DFT results

According to r²SCAN, CaZnO2 (I41/amd) has a volume of 11.9 Å³ per atom.
According to r²SCAN, CsMg₄PAs₂ (P4/mmm) (+1% (100) biaxial strain) has a volume of 26.8 Å³ per atom.
At the CHGNet 0.3.0 (machine-learned potential) level, cooperite (platinum(II) sulfide) (under uniaxial strain of -0.5% in the [100] direction) shows a volume of 19.2 Å³ per atom. When unstrained PtS (P42/mmc) is measured, the volume is 18.36 Å³/atom (diffraction).
According to r²SCAN, Sr₆SnPbNF (F-43m) has a volume of 28.6 Å³ per atom.
According to PBEsol, NbAu₂ (I4/mmm) has a volume of 17.1 Å³ per atom. Measurements on NbAu2 (P6/mmm) find a volume of 16.89 Å³/atom (diffraction).
At the Hartree-Fock level, ordered Hg₀.₂Zn₀.₈Se₀.₄Te₀.₆ (R3m) (under uniaxial strain of -2.4% in the [11-20] direction) shows a volume of 30.1 Å³ per atom.
At the r²SCAN level, Ca₂Au₃Ga (Cm) shows a volume of 21.8 Å³ per atom.
At the r²SCAN level, KZrF5 (Immm) shows a volume of 20.2 Å³ per atom. Experiment gives KZrF5 (P-1) a volume of 13.64 Å³/atom (293 K, diffraction).
According to LDA, wurtzite GaP (P63mc) (-0.8% uniaxial strain along [11-20]) has a volume of 20.0 Å³ per atom. When unstrained GaP (F-43m) is measured, the volume is 20.24 Å³/atom (diffraction).
At the HSE06 level, CaMn2As2 (P-3m1) (remark: not the ground state) shows a volume of 23.0 Å³ per atom.
According to SG4, ordered Y₃ZnAl₁.₅In₀.₅ (I4mm) has a volume of 23.0 Å³ per atom.
According to PBEsol, tetragonal silicon disulfide has a volume of 21.7 Å³ per atom. When it is measured, the volume is 21.34 Å³/atom (diffraction).
According to rVV10, orthorhombic germanium monosulfide (under uniaxial strain of -0.8% in the [001] direction) has a volume of 22.1 Å³ per atom. Measurements on unstrained GeS (Pnma) find a volume of 20.54 Å³/atom (diffraction).
At the HSE06 level, MgZrNi₄ (F-43m) shows a volume of 13.1 Å³ per atom.
According to PBEsol, MgHfSiO₅ (Cc) (12 GPa) has a volume of 11.1 Å³ per atom.
At the PET-OMAD-S (machine-learned potential) level, Zr₄CN (Cmmm) (-2% (010) biaxial strain) shows a volume of 15.6 Å³ per atom.
At the HSE06 level, Ti₂Se₃ (R-3c) shows a volume of 20.9 Å³ per atom.
At the AM05 level, Ga₂AlNP₂ (Imm2) (8 GPa) shows a volume of 15.8 Å³ per atom.
At the r²SCAN level, Ca₂SnTe₂Se (C2/m) shows a volume of 30.8 Å³ per atom.
At the BEEF-vdW level, Ba₂Nb₂O₇ (C2/m) (4 GPa) (remark: doubtful: it relaxed to a cell whose proportions differ from the given one's by over 8%) shows a volume of 18.7 Å³ per atom.
At the HSE06 level, La₃AlS (Pm-3m) shows a volume of 32.8 Å³ per atom.
According to PET-MAD-S 1.6 (machine-learned potential), YGaN₂ (P-4m2) has a volume of 14.6 Å³ per atom.
According to TM, RbVCl₆ (C2/m) has a volume of 27.5 Å³ per atom.
According to rSCAN, NaLiTe (P4/nmm) has a volume of 25.2 Å³ per atom. Experiment gives NaLiTe (Pnma) a volume of 25.07 Å³/atom (diffraction).